When MgSnN2 [R3m] is calculated with PET-OMAD-S+D3(BJ) (machine-learned potential), the lowest optical phonon at the zone centre (negative if imaginary) is 120.4 cm⁻¹. We ran rVV10 on a 2D sheet of SnBi2Se2Te2 (remark: doubtful: the gap is so narrow that the bands may be crossed or inverted) and found that its computed band gap is 0.11 eV. We ran r2SCAN on BiSbSe3 [P21/m] and found that its computed smallest direct gap is 0.196 eV. When La3YO6 [Pm] ((001) in-plane biaxial strain of -1.5%, no out-of-plane cell relaxation) is calculated with r2SCAN, the computed smallest direct gap is 4.409 eV. In experiments on unstrained NbRh (B19, Pmma), the band gap is 0 eV (a metal, no gap). We ran PBE on NbRh [Pmma] (uniaxial strain ∥ [010]: +2%, transverse dimensions constant) and found that its computed band gap is 0.00 eV. We ran PBEsol on a sheet of VHfS2Se2 and found that its density of states within about 0.2 eV of the Fermi level is 0.447 states/eV per atom, its spin polarisation near the Fermi level is 73.98 % and its largest spin moment on one atom is 1.087 μB. When W2MoGeSi5 [Cm] ((001) in-plane biaxial strain of +3%, no out-of-plane cell relaxation) is calculated with PBEsol, the density of states within about 0.2 eV of the Fermi level is 0.138 states/eV per atom, the energy relative to the unstrained cell is 40.88 meV/atom and the mean in-plane stress, positive in tension is 14.78 GPa. When Cd3HgTe4 [P-43m] is calculated with PET-OMat-S+D3(BJ) (machine-learned potential), the volume is 34.9 Å³/atom. We ran PBE+D3(BJ) on InSbNP [P3m1] (+1% (0001) biaxial strain) and found that its energy relative to the unstrained cell is 2.682 meV/atom and its mean in-plane stress, positive in tension is 1.922 GPa. Experimentally, unstrained Rb2SnCl6 (Fm-3m) has a volume of 28.94 Å³/atom (diffraction). When vacancy-ordered double perovskite Rb2SnCl6 (uniaxial strain ε = -3% along [110]) is calculated with AM05, the volume is 30.0 Å³/atom. We ran MS2 on ThRu2Sn2 [I4/mmm] and found that its volume is 21.1 Å³/atom. When VS2 [P-3m1] is calculated with vdW-DF-C09, the lowest optical phonon at the zone centre (negative if imaginary) is 253.4 cm⁻¹. When MgPb [Pmma] (+3% biaxial strain in the (001) plane, other dimensions held) is calculated with PBEsol, the mean distance to the nearest neighbour is 3.232 Å, the shortest distance from Mg to its first shell of neighbours is 3.232 Å and the longest distance from Mg to its first shell of neighbours is 3.857 Å. Measurements on Sn3N4 (Fd-3m) find a Vickers hardness of 11 GPa (load 1 N). When beta-Sn3N4 [P63/m] is calculated with PET-MAD-S 1.6 (machine-learned potential), the elastic constant C44 is 30.81 GPa, the Poisson's ratio (Hill average) is 0.371, the Vickers hardness (empirical estimate) is 4.964 GPa, the longitudinal speed of sound in a polycrystal is 5.242 km/s, the transverse speed of sound in a polycrystal is 2.373 km/s and the elastic Debye temperature is 311.4 K. We ran PBEsol on kesterite Cu2ZnSnSe4 [I-4] (-2.25% biaxial strain in the (001) plane, other dimensions held) and found that its energy relative to the unstrained cell is 11.74 meV/atom. We ran PBEsol on Mn2SeTe [R3m] (spins antiparallel between neighbouring (10-10) planes) and found that its largest spin moment on one atom is 3.885 μB and its energy relative to the ferromagnetic start is -268.9 meV per Mn atom. When MnFeCo6 [Fm-3m] is calculated with MEAM (force field), the longitudinal speed of sound in a polycrystal is 5.993 km/s, the transverse speed of sound in a polycrystal is 3.045 km/s and the elastic Debye temperature is 453.4 K. Experimentally, unstrained In2Se3 (hexagonal) has a density of 5.8 g/cm³ (298 K). Experimentally, unstrained In2Se3 (β, rhombohedral layered, R-3m) has a = 4.05 Å. We ran PBE+D3(BJ) on 3R beta-In2Se3 (+1.5% (0001) biaxial strain) and found that its lattice constant a is 4.030 Å, its lattice constant c is 26.78 Å, its density is 6.171 g/cm³, its mean distance to the nearest neighbour is 2.731 Å, its shortest distance from Se to its first shell of neighbours is 2.674 Å and its longest distance from Se to its first shell of neighbours is 2.960 Å. When Co3NiSi4 [R3] (uniaxial strain ε = -1.2% along [0001]) is calculated with AM05, the density of states within about 0.2 eV of the Fermi level is 0.386 states/eV per atom, the energy relative to the unstrained cell is 1.618 meV/atom and the uniaxial stress, positive in tension is -4.159 GPa. When Cu4SSe [Amm2] is calculated with r2SCAN, the volume is 17.0 Å³/atom. When Pd4SiGe3 [Pm] is calculated with PBE, the density of states within about 0.2 eV of the Fermi level is 0.279 states/eV per atom. When Sc2In2Al3N7 [R3m] is calculated with r2SCAN, the hole mass (harmonic mean over directions) is 0.733 m_e. In the lab, SiC (F-43m) shows a formation enthalpy of -66.9 kJ/mol (3C, 300 K). When 3C-SiC [F-43m] is calculated with PBE (remark: doubtful: it includes the strain energy of another functional's geometry), the energy of formation is -0.27 eV/atom. When InScN2 [R3m] (keeping the InAlN2 lattice) is calculated with PBEsol, the lowest optical phonon at the zone centre (negative if imaginary) is 65.58 cm⁻¹, the mean electronic relative permittivity is 6.726 and the long-wavelength refractive index (mean over directions) is 2.593.